First-principles data

When Mo4InSe8 (F-43m) (+3% uniaxial strain along [110]) is calculated with HSEsol (remark: doubtful: the cells may differ in a second way, such as a distortion that only some of them made, so their differences needn't come from the stated change), the largest spin moment on one atom is 0.270 μB. When KNb2VO8 (Pmmn) is calculated with PBE+U, the largest spin moment on one atom is 0.000 μB. When Co3TeO6 (R3) is calculated with r²SCAN (remark: not the ground state), the largest spin moment on one atom is 2.537 μB. In the lab, it shows an ordered moment of 2.87 μB (for Co, 1.5 K, neutron powder diffraction). When Ba1 Ca1 Fe1 Nb1 O6 (F-43m, cubic) (lattice fixed to that of SrCaFeNbO6) is calculated with HSE06, the largest spin moment on one atom is 4.054 μB. We ran PBEsol on NaCr2O4 (I41/amd) (on the lattice of NaMo2O4) and found that its largest spin moment on one atom is 2.321 μB. We ran LAK on BaFe2O4 (P6322) and found that its largest spin moment on one atom is 3.802 μB. Measurements on BaFe2O4 (Cmc21) find an ordered moment of 4.58 μB (for Fe). We ran PBE+U on orthorhombic RbGeVO$_{4}$ (Pna2$_{1}$) and found that its largest spin moment on one atom is 1.870 μB. We ran PBEsol on monoclinic MnZnS$_{2}$ (Cm) (ε$_{biax}$ = +1.5% in the (010) plane, all other strains zero) and found that its largest spin moment on one atom is 4.040 μB, its energy relative to the unstrained cell is 3.980 meV/atom and its mean in-plane stress, positive in tension is 2.271 GPa. When spinel AlV$_{2}$O$_{4}$ (Fd-3m) (initial space group Fd-3m) is calculated with HSE06, the largest spin moment on one atom is 2.241 μB. When tetragonal TaV$_{2}$Ga$_{2}$ (P4/mbm) is calculated with PBE, the largest spin moment on one atom is 0.000 μB. We ran PBE on orthorhombic Lu$_{3}$FeB$_{7}$ (Cmcm) and found that its largest spin moment on one atom is 0.000 μB. We ran PBE on V2RuFe3P12 (P2/m) and found that its largest spin moment on one atom is 0.710 μB. We ran PBE+U on orthorhombic Cs$_{3}$CuMnO$_{4}$ (Cmcm) and found that its largest spin moment on one atom is 3.800 μB. We ran PBE+U on monoclinic Li$_{4}$Mn$_{3}$ZnO$_{8}$ (C2/m) and found that its largest spin moment on one atom is 3.870 μB. We ran PBE+U on BaVN2O8 (C2/m) and found that its largest spin moment on one atom is 1.070 μB. When orthorhombic VTaO$_{4}$ (Cmc2$_{1}$) (under 10 GPa pressure) is calculated with mBJ, the largest spin moment on one atom is 1.778 μB. We ran r²SCAN on monoclinic Ti$_{4}$Cr$_{2}$Ag$_{3}$O$_{13}$ (C2/m) and found that its largest spin moment on one atom is 2.620 μB. We ran PBE on BaFeZnAs2 (Pnma) and found that its largest spin moment on one atom is 2.400 μB. When cubic Fe$_{3}$Bi$_{4}$O$_{6}$F$_{6}$ (I-43m) is calculated with PBE+U, the largest spin moment on one atom is 3.760 μB. When trigonal Sr$_{5}$VCr$_{4}$O$_{14}$ (P-3m1) is calculated with PBE+U, the largest spin moment on one atom is 2.840 μB. When tetragonal SrCo$_{3}$P (P4/nmm) is calculated with PBE, the largest spin moment on one atom is 1.450 μB. When cubic Hf$_{6}$Co$_{15}$Ni$_{8}$ (Fm-3m) is calculated with PBE, the largest spin moment on one atom is 1.860 μB. When monoclinic MnZnSb$_{2}$O$_{7}$ (C2) (+1.6% axial strain along [010] at fixed cross-section) is calculated with LDA, the largest spin moment on one atom is 4.657 μB, the energy relative to the unstrained cell is 0.834 meV/atom and the uniaxial stress, positive in tension is 1.187 GPa. When Mn4Fe3AgO12 (Im-3) is calculated with r²SCAN, the largest spin moment on one atom is 4.040 μB. We ran HSE06 on monoclinic MnPTe$_{3}$ (C2) and found that its largest spin moment on one atom is 3.814 μB. We ran PBE on monoclinic ScMn$_{3}$Ga$_{7}$ (C2) and found that its largest spin moment on one atom is 2.730 μB. When ZrTi2NbO8 (P-1) is calculated with LDA (VWN), the largest spin moment on one atom is 0.000 μB. When cubic Na$_{2}$MnF$_{6}$ (Fm-3m) is calculated with r²SCAN, the largest spin moment on one atom is 2.506 μB. When rhombohedral NaBa$_{3}$VO$_{6}$ (R-3c) is calculated with PBE+U, the largest spin moment on one atom is 0.000 μB. We ran HSE06 on tetragonal NiY$_{2}$O$_{4}$ (I4/mmm) and found that its largest spin moment on one atom is 1.705 μB. We ran PBEsol on monoclinic LiV$_{2}$O$_{4}$ (P2/m) and found that its largest spin moment on one atom is 1.428 μB. When Fe2CoPt3Ni2 (Pmm2) (+1% biaxial strain in the (001) plane) is calculated with PBEsol, the largest spin moment on one atom is 3.016 μB and the mean in-plane stress, positive in tension is 3.207 GPa.